Formula; Symmetry; Functional; Volume [Å³/atom]; observed
HfHCl₃; Ima2; r²SCAN+rVV10; 32.1; -
Sr₂LaCu₂GaO₇; Ima2; DFT-r2SCAN; 13.5; -
Aurivillius-phase CaBi₂Ta₂O₉; Cmc2₁; DFT-r2SCAN; 13.4; volume 13.21 Å³/atom (diffraction)
Ca₃Fe₂O₅Cl₂; I4/mmm; r²SCAN+U+rVV10; 14.2; -
YbAu2Si2; I4/mmm; DFT-r2SCAN; 18.5; -
MgFeIrO₆; P3̄1c; r²SCAN+U; 10.3; -
LiSiBO₄; I4̄; DFT-r2SCAN; 9.4; volume 9.29 Å³/atom (diffraction)
hematophanite (Pb₄Fe₃O₈Cl); -; r²SCAN+U; 14.8; Pb4Fe3O8Cl (P4mm): volume 14.70 Å³/atom (diffraction)
CaHfN2; R-3m; DFT-r2SCAN; 13.0; -
MnH₂P₂O₇; C2/c; r²SCAN+U; 10.8; -
C₈H₁₂CoN₂O₄S; Pmc2₁; r²SCAN+rVV10; 8.8; -
α-Hg3S2Cl2; I213; r²SCAN+rVV10; 25.5; volume 25.52 Å³/atom (diffraction)